At the HSE06 level, Ga2TeSe (Ima2) shows a calculated E_g of 0.2 eV. In experiments on GaTe0.5Se0.5 (alloy, monoclinic, C2/m), the band gap is 1.8 eV (nanostructure, photoluminescence).
At the r²SCAN+D3(BJ) level, SnH3BCl5NSi (P21/m) shows a ΔH_f of -0.8 eV per atom.
At the GGA-PBEsol level, orthorhombic Ti8SiGeC4S2 (Imm2, No. 44) shows a mean density of states in a window of roughly ±0.4 eV centred on E_F of 0.348 states/eV per atom.
At the HSE06 level, tetragonal Ba2Cd2AsSbF2 (P4mm, No. 99) (using the Ba2Zn2AsSbF2 cell parameters) shows a calculated minimum vertical band gap of 1.368 eV.